Q: What does r2SCAN+rVV10 give for VWSe4 (P-6m2)?
A: The formation enthalpy is -0.73 eV/atom.

Task: estimate the r2SCAN+rVV10 result for pentavanadium octasulfide (V5S8) (C2/m).
Answer: formation enthalpy -1.22 eV/atom

Task: estimate the r2SCAN+rVV10 result for carlfriesite (CaTe3O8).
Answer: formation enthalpy -1.61 eV/atom

Q: What does r²SCAN give for Sr15Ge16IrO48 (I-42m)?
A: The formation enthalpy is -2.30 eV/atom.

Task: estimate the r2SCAN+rVV10 result for Ag6CdBr8 (Fm-3m).
Answer: formation enthalpy -0.56 eV/atom

Task: estimate the r2SCAN+rVV10 result for cubic boron monoarsenide (F-43m).
Answer: formation enthalpy -0.11 eV/atom

Task: estimate the r2SCAN+rVV10 result for MgC4N6 (Pnnm).
Answer: formation enthalpy -0.01 eV/atom

Q: What does r2SCAN+U give for Cu23PdO24 (P-1)?
A: The formation enthalpy is -0.81 eV/atom.

Q: What does r2SCANh give for Ga17SbO18(AsO4)6 (P1)?
A: The formation enthalpy is -1.80 eV/atom.

Q: What does r²SCAN give for BaHf15Ti16Al16 (P-3m1) (non-spin-polarized)?
A: The formation enthalpy is -0.26 eV/atom.

Q: What does GGA-PBEsol give for Ti3Se4 (P63/m)?
A: The formation enthalpy is -1.27 eV/atom.

Task: estimate the r²SCAN result for quadruple perovskite SmCu3Mn4O12 (Im-3).
Answer: formation enthalpy -1.92 eV/atom

Q: What does r²SCAN give for PrAlO3 (R-3c)?
A: The formation enthalpy is -3.58 eV/atom.

Task: estimate the r2SCANh result for SrCa15Ge16N32 (I-4).
Answer: formation enthalpy -0.79 eV/atom

Q: What does r2SCAN+rVV10 give for Ba5In2Sb6 (Pbam)?
A: The formation enthalpy is -1.05 eV/atom.

Q: What does r2SCAN+rVV10 give for ScNi (Pm-3m)?
A: The formation enthalpy is -0.46 eV/atom.
Measurements on it find a formation enthalpy of -89.4 kJ/mol (powder, direct synthesis calorimetry).

Q: What does r²SCAN give for NiGa7Si8O28 (P1)?
A: The formation enthalpy is -2.48 eV/atom.

Task: estimate the r2SCANh result for Ba4VN4 (P-1).
Answer: formation enthalpy -1.04 eV/atom

Task: estimate the r²SCAN result for Nb2AuAl3 (P63/mmc).
Answer: formation enthalpy -0.52 eV/atom

Task: estimate the B3LYP result for Ba7YW8O32 (C2).
Answer: formation enthalpy -2.89 eV/atom

Task: estimate the r2SCAN+rVV10 result for Sc11Co4In9 (Cmmm).
Answer: formation enthalpy -0.51 eV/atom

Q: What does r²SCAN give for CsSmO2 (P63/mmc)?
A: The formation enthalpy is -2.81 eV/atom.

Task: estimate the r2SCAN+rVV10 result for silver(I) disulfate (Ag2S2O7) (P-1).
Answer: formation enthalpy -1.12 eV/atom

Q: What does r²SCAN give for Y4NS3 (I4/mmm)?
A: The formation enthalpy is -2.09 eV/atom.